{"compound": "W2Ni", "space_group": "#140", "method": "MACE-MPA-0 (machine-learned potential)", "G_VRH [GPa]": 68.54, "VRH Young's modulus [GPa]": 188.9, "second-order elastic constant C11 [GPa]": 339.8, "second-order elastic constant C12 [GPa]": 275.4, "second-order elastic constant C13 [GPa]": 178.7, "second-order elastic constant C33 [GPa]": 380.7}
{"compound": "hcp Ru", "space_group": "P63/mmc", "system": "-1% uniaxial strain along [1-100]", "method": "hybrid DFT (HSE06)", "cell volume per atom [Å³/atom]": 13.1, "observed": "unstrained Ru (P63/mmc): volume 13.55 Å³/atom (diffraction)"}
{"compound": "rocksalt SrO", "space_group": "#225", "system": "(001)-plane biaxial strain: +0.8%", "method": "hybrid DFT (HSE06)", "computed minimum direct band gap [eV]": 4.873, "observed": "unstrained SrO (NaCl structure, Fm-3m): smallest direct gap 5.79 eV (2 K, at X)"}
{"compound": "La2ScAlO6", "space_group": "#148", "method": "DFT-PBEsol", "average high-frequency dielectric constant": 4.994, "zero-frequency electronic refractive index (directional average)": 2.235, "birefringence Δn (ne − no)": -0.070}
{"compound": "CdZn2S3", "space_group": "I-4m2", "method": "mBJ", "computed minimum direct band gap [eV]": 3.155}
{"compound": "YNi4In", "space_group": "#216", "method": "HSE12", "computed E_gap [eV]": 0.00}
{"compound": "A15 Mo3Ge", "method": "DFT (r2SCAN)", "cell volume per atom [Å³/atom]": 15.0}
{"compound": "HfTi2B6", "space_group": "#191", "method": "DFT-PBEsol", "cell volume per atom [Å³/atom]": 8.9}